Calculated properties

crystal  space group  method  result  expt.
sodium indium oxide NaInO$_{2}$  R$\bar{3}$m, #166  HSE06 hybrid DFT  calculated bandgap 3.59 eV  band gap 3.9 eV (rhombohedral delafossite, powder, diffuse reflectance spectroscopy)
Na3Co3Ge4O14  Cm  r2SCAN meta-GGA  mean atomic volume 11.4 A^3/atom  -